Simulation summary

According to r²SCAN+rVV10, O1 Sn2 in P2_1/c has a volume per atom of 21.1 A^3/atom.

According to r²SCAN+DMFT at 600 K with a fixed double counting, paramagnetic, Fe3 Ga1 Hf1 Ti1 in R3m (double counting: fixed, bands: r2scan, kelvin: 600) has a theoretical paramagnetic-phase band gap from dynamical mean-field theory of 0.0 eV.

At the r²SCAN+rVV10 level, Mg1 Se3 Zr1 in P6_3/mmc shows a calculated density of 4.37 g/cc, an energy relative to competing phases of 230 meV per atom and a cohesive energy per atom of 4.48 eV/atom.

In experiments on AgBr (Fm-3m), the volume is 24.07 Å³/atom (diffraction). At the r2SCAN meta-GGA level, rock-salt AgBr in Fm-3m shows a volume per atom of 24.2 A^3/atom.

At the HSE06+D3 level, Cu2 Se3 in P2_1/m shows a formation energy from the elements of -0.07 eV/atom.

At the r2SCAN meta-GGA level, In1 Ni6 Pd8 in P-3 shows a calculated density of 10.73 g/cc, an energy relative to competing phases of 50 meV per atom, a cohesive energy per atom of 4.30 eV/atom and a Fermi-level density of states of 0.88 per eV per atom.

According to r²SCAN+U, Hf1 La1 Mn1 O5 in P4/nmm has a calculated density of 6.15 g/cc and an energy relative to competing phases of 194 meV per atom.

According to r²SCAN+rVV10, Be4 P2 Te1 in P3m1 has a shear elastic modulus of 60 GPa and a Young's modulus E of 144 GPa.

According to r2SCAN meta-GGA, Be3 O7 Zr2 in P-42_1m has a net magnetization of 0.00 Bohr magnetons per atom.

According to r2SCAN meta-GGA, Eu1 Pt1 Te5 Ti1 in P2_1/m (remark: the magnetic order is undecided) has a largest local moment of 6.81 Bohr magnetons, a saturation magnetic polarisation J_s of 0.35 T, an absolute DOS spin polarization at E_F of 57 % and an E(lowest non-FM order) − E(FM) of 0.0 meV per magnetic atom.

According to r2SCAN meta-GGA, Be1 Si2 Y2 in Cmcm (remark: the magnetic order is undecided) has a net magnetization of 0.00 Bohr magnetons per atom.

At the r2SCAN meta-GGA level, Ga3 Ge2 in C2 shows a calculated density of 5.57 g/cc, an energy relative to competing phases of 61 meV per atom, a cohesive energy per atom of 3.19 eV/atom and a Fermi-level density of states of 0.15 per eV per atom.

According to r²SCAN+rVV10, BiAuO(SO4) in P21/c has a calculated density of 7.56 g/cc, an energy relative to competing phases of 67 meV per atom and a cohesive energy per atom of 4.16 eV/atom.

At the r2SCAN meta-GGA level, Cu1 Te4 Ti2 in Fd-3m shows a calculated density of 6.06 g/cc, an energy relative to competing phases of 34 meV per atom, a cohesive energy per atom of 3.87 eV/atom and a Fermi-level density of states of 0.52 per eV per atom.

At the r²SCAN+DMFT at 600 K level, Mn1 N2 Sr1 in P2_1/c (double counting: following, bands: r2scan, kelvin: 600) shows a relative DMFT spectral weight of the magnetic ions at the poorer gap edge (taken as 0 for no gap or a gap set by a wide band) of 0.00 %.

At the r2SCAN meta-GGA level, Cu2 O5 V1 in P-1 shows a calculated density of 4.93 g/cc, an energy relative to competing phases of 39 meV per atom, a cohesive energy per atom of 4.79 eV/atom and a Fermi-level density of states of 0.25 per eV per atom.